Computed values

Calculations on rhombohedral MoNbSe4 [R3m] (external pressure of 4 GPa) with r2SCAN+D3(BJ) yield a lattice constant a of 3.341 Å, a lattice constant c of 73.12 Å, a density of 7.114 g/cm³, a mean distance to the nearest neighbour of 2.542 Å, a shortest distance from Se to its first shell of neighbours of 2.522 Å and a longest distance from Se to its first shell of neighbours of 2.565 Å.
Calculations on cubic germanium tetrafluoride [I-43m] with r2SCAN+D3(BJ) yield a computed band gap of 6.1 eV.
Calculations on monoclinic NbCuO3 [C2/m] (+0.5% uniaxial strain parallel to [001]) with HSE06 yield a computed smallest direct gap of 2.280 eV. Experiment gives unstrained NbCuO3 (C2/m) a smallest direct gap of 2.09 eV (powder, diffuse reflectance).
With GGA-PBEsol, we obtain for monoclinic GaIn5P6 [C2/m] an energy of formation of 0.0 eV per atom.
Calculations on orthorhombic AlYGeO5 [Pbam] with HSE06 yield a computed band gap of 5.9 eV.
With r²SCAN, we obtain for tetragonal Ga6CuCa [P4/mmm] (external pressure of 5 GPa) a lattice constant a of 4.234 Å, a lattice constant c of 7.680 Å, a density of 6.295 g/cm³, a mean distance to the nearest neighbour of 2.544 Å and a mean distance from the Cu site to its 8 nearest neighbours of 2.482 Å.
Calculations on tetragonal CrLi3O8 [I-42m] with PBEsol+SOC yield a net moment of 0.1 μB per atom.
With MACE-MPA-0 (machine-learned potential), we obtain for Co3Mo3Pt2 [Pmm2] a shear modulus (Hill average) of 88.62 GPa, a Young's modulus (Hill average) of 238.0 GPa, a Poisson's ratio (Hill average) of 0.343, a longitudinal speed of sound in a polycrystal of 5.361 km/s, a transverse speed of sound in a polycrystal of 2.623 km/s and an elastic Debye temperature of 365.9 K.